When Ta₂Nb₅P₇ [C2/m, no. 12] is calculated with PBEsol, the density ρ is 7.782 g/cm³, the average nearest-neighbor distance is 2.477 angstrom, the lattice parameter a is 11.73 angstrom, the b is 3.430 angstrom, the lattice parameter c is 11.18 angstrom and the β (conventional cell) is 98.19 deg. When α-quartz silicon dioxide [P3₂21, no. 154] is calculated with Vashishta (force field), the mean atomic volume is 13 Å3/atom. In the lab, SiO2 (P3221) shows a volume of 12.55 Å³/atom (diffraction). When BaSrRu₂O₆ [Amm2, no. 38] (+3% uniaxial strain along [100], other dimensions held) is calculated with PBE, the DOS within ~0.2 eV of E_F is 0.691 states/eV per atom, the largest local spin magnetic moment μ_spin is 0.000 μB, the strain energy per atom is 9.908 meV/atom and the stress along the uniaxial loading direction (positive for tension) is 8.398 GPa. We ran PBEsol on rock-salt GeSe [Fm-3m] (at 3 GPa) and found that its mean atomic volume is 21 Å3/atom. Experimentally, GeSe (Pnma) at ambient pressure has a volume of 22.91 Å³/atom (diffraction). When Cu₅Cl₃Br₂ [Immm, no. 71] is calculated with PBE+rVV10L+U, the theoretical minimum direct band gap is 1.550 eV. When Zr₆FeTe₂ [P6̄2m, no. 189] (+1.5% shear strain between [0001] and [11-20]) is calculated with PBEsol, the DOS within ~0.2 eV of E_F is 0.856 states/eV per atom, the strain energy per atom is 1.136 meV/atom and the shear stress component is 1.163 GPa. When SnSiO₄ [I4̄, no. 82] is calculated with r2SCAN, the mean atomic volume is 18 Å3/atom. When TmMn₄B₄ [P4₂/n, no. 86] is calculated with PBE, the mean atomic volume is 11 Å3/atom. When InCu₇O₄ [C2/m, no. 12] (+0.75% biaxial strain in the (001) plane) is calculated with PBEsol, the lowest Γ-point phonon frequency excluding acoustic modes (imaginary reported as negative) is 33.05 cm-1. When KBe₂BO₃H₂ [R32, no. 155] is calculated with LDA, the CBM effective mass is 0.70 m0. When ZrW3TiC5 [R3m] (+1.2% biaxial strain in the (0001) plane) is calculated with r2SCAN, the DOS within ~0.2 eV of E_F is 0.395 states/eV per atom. We ran PBEsol+D3(BJ) on potassium hexabromoselenate [Fm3̄m, no. 225] and found that its theoretical minimum direct band gap is 1.657 eV. We ran rSCAN on scandium oxysulfide [I4/mmm, no. 139] (on the lattice of Sc2O2Se) and found that its hole effective mass (harmonic mean over directions) is 0.667 m0. We ran WC on CdIn2Se2Te2 [C2] (+3% uniaxial strain along [100]) and found that its theoretical band gap is 0.7 eV. When rock-salt titanium mononitride (+0.75% uniaxial strain along [111]) is calculated with MEAM (force field), the mean atomic volume is 10 Å3/atom. As measured, unstrained TiN (Fm-3m) has a volume of 9.49 Å³/atom (diffraction). We ran LDA on MnFeNi₆ [P4/mmm, no. 123] and found that its mean atomic volume is 10 Å3/atom. We ran HSE03 on cubic potassium niobium oxide (+2.4% uniaxial strain along [111], other dimensions held) and found that its theoretical minimum direct band gap is 2.973 eV. We ran r2SCAN0 on wurtzite gallium(III) nitride and found that its theoretical band gap is 4.2 eV. Experimentally, GaN (P63mc) has a band gap of 3.45 eV (wurtzite, 298 K). We ran PBEsol on GeSi₇ [Amm2, no. 38] (+1% uniaxial strain along [001]) and found that its lowest Γ-point phonon frequency excluding acoustic modes (imaginary reported as negative) is 83.01 cm-1. We ran r2SCAN on Ba2BiTaO6 [R-3] and found that its theoretical minimum direct band gap is 2.907 eV. Experiment gives Ba2BiTaO6 (R-3) a band gap of 3.2 eV (film, 40 nm, optical absorption). We ran SevenNet-l3i5 (machine-learned potential) on PbAl₂TiO₆ [R32, no. 155] (remark: without LO-TO splitting) and found that its top zone-centre optical mode is 780 cm-1. We ran PBE on PdAg₃Sn₄ [P2/m, no. 10] (remark: doubtful: it includes the strain energy of another functional's geometry) and found that its formation energy per atom is -0.1 eV per atom. We ran PET-OMat-S (machine-learned potential) on SnSi₁₁ [P4̄m2, no. 115] (+2% biaxial strain in the (001) plane) and found that its strain energy per atom is 7.391 meV/atom and its mean in-plane stress (negative in compression) is 2.668 GPa. When Pb₂CGe [R3m, no. 160] (+5.4% shear strain between [0001] and [1-100]) is calculated with PBE+D3 (remark: doubtful), the average Fermi velocity is 7.917 10⁵ m/s.